Simulation summary

WMoFe2 [R3m]
functional: PBEsol
elastic shear modulus: 136 GPa
Young's modulus (Y): 353 GPa

rhombohedral Sc2NiSbO6 [R-3]
functional: r2SCAN+U+rVV10
max. atomic moment: 1.68 μ_B
magnetization: 0.00 T
energy advantage of parallel spin alignment over the best alternative arrangement: -2 meV per magnetic atom

tetragonal Cr5Si3 [I4/mcm]
functional: r2SCAN
elastic shear modulus: 124 GPa
Young's modulus (Y): 287 GPa

Mo3TcC2 [P21]
functional: r2SCAN
formation energy from the elements: -0.08 eV atom⁻¹

TaMoMn2Fe2Al2 [R-3m]
functional: r2SCAN
formation energy from the elements: -0.16 eV atom⁻¹

orthorhombic Nb8Ga2NiTe8 [I222]
functional: r2SCAN+rVV10
formation energy from the elements: -0.51 eV atom⁻¹

HfOSe [P213]
functional: r2SCAN+rVV10
crystal density: 9.38 g cm⁻³
formation energy with respect to competing phases: 46 meV/atom
cohesive energy of the solid: 6.74 eV atom⁻¹

GeSb2O7 [C2/c]
functional: r2SCAN+rVV10
crystal density: 6.63 g cm⁻³
formation energy with respect to competing phases: 29 meV/atom
cohesive energy of the solid: 4.55 eV atom⁻¹

H2Si2O3 [P321]
functional: r2SCAN
mean atomic volume: 15.3 A^3/atom
lab value: H2Si2O3 (R-3): volume 13.20 Å³/atom (diffraction)

orthorhombic cesium dibromoiodide [Pnma]
functional: r2SCAN+rVV10
mean atomic volume: 39.5 A^3/atom

rhombohedral MoCo3N4 [R3m]
functional: r2SCAN+DMFT at 600 K with a fixed double counting, paramagnetic
charge gap of the paramagnetic DMFT solution: 0.0 eV
max. local √⟨m_z²⟩ (DMFT): 1.66 μ_B
largest dynamically screened local magnetic moment along a single axis in the paramagnetic phase (DMFT): 0.63 μ_B

monoclinic Ga8C [C2]
functional: r2SCAN
formation energy from the elements: 0.03 eV atom⁻¹

Ga3P4 [Pmn21]
functional: r2SCAN+rVV10
mean atomic volume: 19.7 A^3/atom

monoclinic potassium yttrium pyrophosphate [P21/c]
functional: r2SCAN+rVV10
formation energy from the elements: -2.94 eV atom⁻¹

monoclinic MoV2O8 [P21/m]
functional: r2SCAN+rVV10
formation energy from the elements: -2.33 eV atom⁻¹

cubic Mn2WTi(100) [Fm-3m], non-spin-polarized
functional: r2SCAN
γ_surf: 3.94 J m⁻²

rhombohedral TaTiN2 [R-3m]
functional: r2SCAN
B0: 318 GPa

Co3Se4 [Cmmm]
functional: r2SCAN
calculated bandgap energy: 0.00 eV

tetragonal GaRh4NiFe6 [I-4m2]
functional: r2SCAN
elastic shear modulus: 91 GPa
Young's modulus (Y): 238 GPa

triclinic SrTiO5Te [P-1]
functional: r2SCAN
formation energy with respect to competing phases: 43 meV/atom

trigonal CoMn6Nb4Si [P-3m1]
functional: PBEsol
crystal density: 8.59 g cm⁻³
formation energy with respect to competing phases: 13 meV/atom
Fermi-level density of states: 1.13 per eV per atom

orthorhombic Mn4SiB2 [Cmmm]
functional: r2SCAN
formation energy from the elements: -0.29 eV atom⁻¹

tetragonal ScTb2Ge2 [P4/mbm]
functional: r2SCAN
mean atomic volume: 22.9 A^3/atom

orthorhombic Ag2NiZr [Pmma]
functional: r2SCAN
crystal density: 9.01 g cm⁻³
formation energy with respect to competing phases: 49 meV/atom
cohesive energy of the solid: 4.20 eV atom⁻¹
Fermi-level density of states: 0.33 per eV per atom